A neutral zinc monovacancy (V_Zn) in Be3ZnO4 (I-42m, no. 121) ((001) biaxial strain ε = +0.5%, 32-atom cell, relative to the pure elements) was studied in MACE-MPA-0 (machine-learned potential), where its defect formation energy equals 4.33 eV.

Within MACE-MPA-0 (machine-learned potential), a neutral molybdenum monovacancy (V_Mo) (site 1 of 2) in Mo3CrN4 (P-3m1, no. 164) (32-site supercell, all Δμ = 0 relative to the elemental phases) is found to have a defect formation energy of 1.13 eV.

Experimentally, ScPO4 (I41/amd) has an optical gap of 7.0 eV (single crystal, excitonic). Within PBE0, ScPO4 (I-4, no. 82) is found to have a calculated band gap of 7.46 eV.

FeSi-type PtAl was studied in PET-OMat-S (machine-learned potential), where its volume equals 14.8 Å³/atom.

The (100) surface of NiPt (C2/m) (4.4 Å film) was studied in PBE, where its surface energy equals 1.66 J/m2.

BaSrF2I2 (R-3m, no. 166) was studied in PBEsol, where its lattice constant a equals 4.261 Å and its lattice constant c equals 36.15 Å.

Within BLYP, Mg substituting for Cu in chalcopyrite CuGaSe2 (I-42d) (25% Mg) is found to have a calculated gap between filled and empty levels of 0.000 eV.

Within PBEsol, Hg8SeSTe6 (Amm2, no. 38) is found to have a volume of 32.6 Å³/atom.

As measured, KF (Fm-3m) has a volume of 19.11 Å³/atom (diffraction). Within PBEsol, rock-salt KF is found to have a volume of 18.5 Å³/atom.

Within rev-vdW-DF2, a neutral platinum-on-sulfur antisite (Pt_S) (site 2 of 4) in Pt4S4Se3Te (P1, no. 1) (24-site supercell) is found to have a mean outward shift of the defect site's first shell of neighbours of -0.007 Å and a largest shift of a host atom of 0.140 Å.

Within PBE, a neutral iodine monovacancy (V_I) in rock-salt CsI (supercell size: 32 atoms, chemical potential limit: Cs-rich) (remark: doubtful: it includes the strain energy of another functional's geometry) is found to have a defect formation energy of 0.36 eV.

The (010) surface of TiVSi4 (P21/m) (3.6 Å film) was studied in PBE, where its mean distance to the nearest neighbour equals 2.441 Å, its distance between the film's outermost nuclei equals 2.080 Å and its shortest distance between two atoms equals 2.374 Å.